| Formula | Symmetry | System | Functional | Remark | Calculated E_gap [eV] | measured |
|---|---|---|---|---|---|---|
| Cd2S2SeZn | Imm2 | - | r²SCAN | - | 1.6 | - |
| Al4CoNi4Ru2 | P3m1 | applied [11-20]–[1-100] shear of +2.25% | PBEsol | - | 0.0 | - |
| LaYAl2O6 | Imm2 | +1.6% uniaxial strain along [100] | r²SCAN | - | 4.6 | - |
| Ge7Si | P-4m2 | +3% [001] uniaxial strain, lateral dimensions fixed | MGGAC | - | 1.1 | - |
| MnS2 | Fd-3m | on the lattice of TiS2 | HSE06 | - | 0.2 | unstrained MnS2 (Pa-3): band gap = 2.0 eV (approximate value quoted from Zhou et al.) |
| C2ZnN2 | I-42d | - | PBEsol | - | 5.4 | - |
| As2Se5Sn2 | P-3m1 | applied [1-100]–[0001] shear of +4.5% | mTASK | - | 0.5 | - |
| N | Cmcm | pressure: 3 GPa | r2SCAN+D3(BJ) | - | 6.9 | N2 (Pa-3): optical gap = 8.5 eV (film, 6 K, VUV absorption) |
| TeZn | R-3m | - | LDA | - | 0.6 | TeZn (F-43m): band gap = 2.39 eV (2 K) |
| AcLi2NaP2 | P-3m1 | uniaxial strain ∥ [0001]: -1.6% | HSE06 | - | 1.5 | - |
| GeHfO8Si2 | P3 | (0001)-plane biaxial strain: -0.8% | vdW-DF | - | 4.7 | - |
| As2BaNa4 | R-3m | - | PBEsol | - | 0.6 | - |
| LaMnNP | P4/nmm | spins alternating (110) planes | HSE06 | - | 0.0 | - |
| BaO6PbRuSr | F-43m | - | HSE12s | not the ground state | 0.0 | - |
| O8Si3Sn | Immm | uniaxial strain ∥ [100]: -0.75% | PBEsol | - | 3.6 | - |
| Mg2Hg2SeTe3 | R3m | - | HSE06 | - | 0.4 | - |